DFT results

Formula	Space group	System	Theory	Remark	Result	experiment
TiSiC2	P3m1	-	WC	doubtful	direction-averaged hole mass m_h (harmonic mean) 1.001 m₀	-
Li4AgBr5	I4/mmm	-	optB88-vdW	-	direction-averaged hole mass m_h (harmonic mean) 0.533 m₀	-
Ga2AlAs3	Imm2	-2% biaxial strain in the (001) plane	GLLB-SC	-	m_e* 0.09 m₀	-
Au4InSn	C2	-	PET-MAD-S 1.6 (machine-learned potential)	doubtful	V/N 21 Å³/atom	-
ordered Hf0.2Zr0.8S2	R-3m	-	GGA-PBEsol	-	density of electronic states g(E) within roughly 0.4 eV on either side of the Fermi level 0.248 states/eV per atom	-
NbTaP2	P-6m2	-2% uniaxial strain along [1-100]	GGA-PBE	-	mean lateral strain ε_lat 0.528 %	-
CdMnTe2	Pmmm	-	GGA-PBEsol	-	V/N 25 Å³/atom	-
InAgO	F-43m	-	GGA-PBE	without LO-TO splitting	ω_max(Γ) 110 cm^-1	-
anti-CdI2-type Ta2C	-	-1.2% biaxial strain in the (0001) plane	PET-MAD-S 1.6 (machine-learned potential)	-	V/N 14 Å³/atom	unstrained Ta2C (P-3m1): volume = 13.77 Å³/atom (293 K, diffraction)
Sr2CaMoO6	Fm-3m	-	HSE06@PBE	-	calculated E_g^dir 3.991 eV	Sr2CaMoO6 (P21/c): band gap = 2.7 eV (powder, diffuse reflectance)
ordered AlP0.2As0.8	R3m	-	LDA	doubtful: it includes the strain energy of another functional's geometry	formation enthalpy -0.5 eV per atom	-
SrPd2As2	I4/mmm	-	GGA-PBE	doubtful: the k-mesh, or the interpolation on it, may be too coarse	density of electronic states g(E) within roughly 0.2 eV on either side of the Fermi level 0.392 states/eV per atom	-
SnSi2Ge3	I-4m2	-1.5% biaxial strain in the (001) plane	GFN1-xTB (tight binding)	-	frequency of the lowest Γ-point optical mode (negative values denote imaginary frequencies) 43.13 cm^-1	-
BN	-	sheet, +2% biaxial strain in its plane	LDA	-	ionization energy 6.2 eV	-
Ti3SiC4	P-43m	-	SCAN	-	calculated E_g^dir 1.041 eV	-
spinel Zr3N4	-	-	r²SCAN	without LO-TO splitting	ω_max(Γ) 785 cm^-1	-